First-principles data

formula	symmetry	system	theory	remark	result	experiment
TaMo$_2$	Fd$\bar{3}$m	in the unit cell of TaCr$_2$	rev-vdW-DF2+SOC	-	density of states within about 0.2 eV of the Fermi level 1.124 states/eV per atom	-
Hf$_3$B$_2$	P4/mbm	-	hybrid DFT (HSE06)	-	density of states within about 0.2 eV of the Fermi level 0.722 states/eV per atom	-
AlRh	C2/m	-	DFT-PBEsol	-	density of states within about 0.2 eV of the Fermi level 0.525 states/eV per atom	-
Sc4Bi3Se	Cmmm	at 3 GPa	DFT (r2SCAN)	-	density of states within about 0.2 eV of the Fermi level 0.346 states/eV per atom	-
TaPt$_2$Pd	Pmmn	-	PBEsol+SOC	-	density of states within about 0.2 eV of the Fermi level 0.454 states/eV per atom	-
TaTiNb4Ge4	P4/m	+2.25% biaxial strain in the (110) plane	DFT-PBEsol	-	density of states within about 0.2 eV of the Fermi level 0.567 states/eV per atom; energy relative to the unstrained cell 16.50 meV/atom; mean in-plane stress, positive in tension 7.137 GPa	-
Fe$_2$O	P$\bar{3}$m1	-	r²SCAN+SOC	-	density of states within about 0.2 eV of the Fermi level 0.672 states/eV per atom; largest spin moment on one atom 3.288 μB; largest orbital moment on one atom, in size 0.050 μB	-
PtNi$_2$Ge	I$\bar{4}$m2	-	DFT (r2SCAN)	-	density of states within about 0.2 eV of the Fermi level 0.685 states/eV per atom; mean Fermi velocity 3.791 10⁵ m/s	-
Cd5Cu	P4/mmm	-	hybrid DFT (HSE06)	-	density of states within about 0.2 eV of the Fermi level 0.312 states/eV per atom	-
NiGe2	C2/m	+3% uniaxial strain along [100]	DFT (LDA)	-	density of states within about 0.2 eV of the Fermi level 0.354 states/eV per atom	-
FeAuSb4	P2/m	-	optB88-vdW	-	density of states within about 0.2 eV of the Fermi level 0.491 states/eV per atom	-
CaCu2Al	R-3m	-	PBEsol+D3(BJ)	-	density of states within about 0.2 eV of the Fermi level 0.440 states/eV per atom; mean Fermi velocity 7.336 10⁵ m/s	-
LiMgPtBi	F$\bar{4}$3m	-	hybrid DFT (HSE06)	-	density of states within about 0.2 eV of the Fermi level 0.159 states/eV per atom; mean Fermi velocity 7.386 10⁵ m/s	-
IrCo$_2$	Fd$\bar{3}$m	-	DFT-PBEsol	-	density of states within about 0.2 eV of the Fermi level 1.466 states/eV per atom; spin polarisation near the Fermi level -52.18 %; shear modulus (Hill average) 94.80 GPa; Young's modulus (Hill average) 254.9 GPa; elastic constant C11 391.7 GPa; elastic constant C12 213.2 GPa	-
BeCdPb$_2$As$_4$	I$\bar{4}$	uniaxial [110] strain of -3.6%	MS1	-	density of states within about 0.2 eV of the Fermi level 0.064 states/eV per atom	-
manganese disulfide (MnS$_2$)	P6$_3$mc	biaxially strained by -2.4% in the (0001) plane	optPBE-vdW	-	density of states within about 0.2 eV of the Fermi level 0.405 states/eV per atom; spin polarisation near the Fermi level -20.61 %; largest spin moment on one atom 2.758 μB; mean in-plane stress, positive in tension -2.353 GPa	unstrained MnS2 (pyrite, Pa-3): ordered moment 5 μB (for Mn)
hexagonal iron germanide	-	uniaxial [0001] strain of -3%	r²SCAN-L	-	density of states within about 0.2 eV of the Fermi level 0.799 states/eV per atom; spin polarisation near the Fermi level -24.23 %; largest spin moment on one atom 1.553 μB	unstrained FeGe (B35-type hexagonal kagome (CoSn type), P6/mmm): ordered moment 1.5 μB (single crystal, for Fe, neutron scattering)
Heusler MnCo$_2$Si	-	biaxially strained by +2% in the (111) plane	MS-PBEl	-	density of states within about 0.2 eV of the Fermi level 0.316 states/eV per atom; mean Fermi velocity 4.954 10⁵ m/s; spin polarisation near the Fermi level 99.90 %; largest spin moment on one atom 3.080 μB	unstrained MnCo2Si (L21, Fm-3m): ordered moment 3.6 μB (for Mn)
Co$_4$PdCu	P$\bar{6}$	uniaxial [11$\bar{2}$0] strain of +1.6%	hybrid DFT (HSE06)	doubtful: the cells may be in different spin or electronic states, so their differences needn't come from the stated change	density of states within about 0.2 eV of the Fermi level 0.389 states/eV per atom; spin polarisation near the Fermi level -31.64 %; largest spin moment on one atom 2.207 μB	-
CaVS3	Cmc21	-	WC	-	density of states within about 0.2 eV of the Fermi level 0.488 states/eV per atom; spin polarisation near the Fermi level 75.83 %; largest spin moment on one atom 0.620 μB	-
Hf$_4$ZrVN$_4$	Cm	-	DFT (r2SCAN)	-	density of states within about 0.2 eV of the Fermi level 0.466 states/eV per atom	-
Mg$_2$NiLi	Fm$\bar{3}$m	-	AM05	-	density of states within about 0.2 eV of the Fermi level 0.481 states/eV per atom; mean Fermi velocity 6.523 10⁵ m/s	-
HfTiNbSn	P4mm	+1.6% biaxial strain in the (001) plane, other dimensions held	PBEsol+SOC	-	density of states within about 0.2 eV of the Fermi level 0.737 states/eV per atom; mean Fermi velocity 3.460 10⁵ m/s; energy relative to the unstrained cell 8.528 meV/atom; mean in-plane stress, positive in tension 4.369 GPa	-
ZnY$_2$Cu$_2$	P4/mbm	-	r²SCAN+D3(BJ)	doubtful	density of states within about 0.2 eV of the Fermi level 0.753 states/eV per atom	-
TaNi$_4$Al$_5$	P4/mmm	+1.5% (001) biaxial strain, out-of-plane dimension fixed	DFT (r2SCAN)	-	density of states within about 0.2 eV of the Fermi level 0.393 states/eV per atom; energy relative to the unstrained cell 6.322 meV/atom; mean in-plane stress, positive in tension 5.481 GPa	-
CrCu$_5$	Cmmm	-	r²SCAN+rVV10	-	density of states within about 0.2 eV of the Fermi level 0.402 states/eV per atom; spin polarisation near the Fermi level -4.72 %; largest spin moment on one atom 3.575 μB	-
PtCu	C2	-3.6% (100) biaxial strain, out-of-plane dimension fixed	DFT (r2SCAN)	doubtful: the k-mesh, or the interpolation on it, may be too coarse	density of states within about 0.2 eV of the Fermi level 0.572 states/eV per atom	-
Rh$_2$CoPb	I4/mmm	-	DFT (LDA)	-	density of states within about 0.2 eV of the Fermi level 1.100 states/eV per atom; mean Fermi velocity 2.516 10⁵ m/s; spin polarisation near the Fermi level -47.70 %; shear modulus (Hill average) 63.64 GPa; Young's modulus (Hill average) 173.5 GPa; elastic constant C11 249.6 GPa	-
CaCoNiGe2	P42/mmc	-	DFT-PBEsol	-	density of states within about 0.2 eV of the Fermi level 0.681 states/eV per atom; spin polarisation near the Fermi level 1.67 %; largest spin moment on one atom 0.499 μB; shear modulus (Hill average) 54.10 GPa; Young's modulus (Hill average) 137.7 GPa; elastic constant C11 171.1 GPa	-
1T-niobium disulfide	-	-	DFT (LDA)	-	density of states within about 0.2 eV of the Fermi level 0.573 states/eV per atom; mean Fermi velocity 4.632 10⁵ m/s	-
NbSn2Se2S4	C2/m	-0.75% biaxial strain in the (001) plane	r²SCAN+D3(BJ)-ATM	-	density of states within about 0.2 eV of the Fermi level 0.222 states/eV per atom; energy relative to the unstrained cell 0.730 meV/atom; mean in-plane stress, positive in tension -0.699 GPa	-
hcp Fe	P63/mmc	+3% uniaxial strain along [1-100], other dimensions held	optB88-vdW	-	density of states within about 0.2 eV of the Fermi level 1.330 states/eV per atom; mean Fermi velocity 3.384 10⁵ m/s; energy relative to the unstrained cell 14.33 meV/atom; uniaxial stress, positive in tension 14.39 GPa	-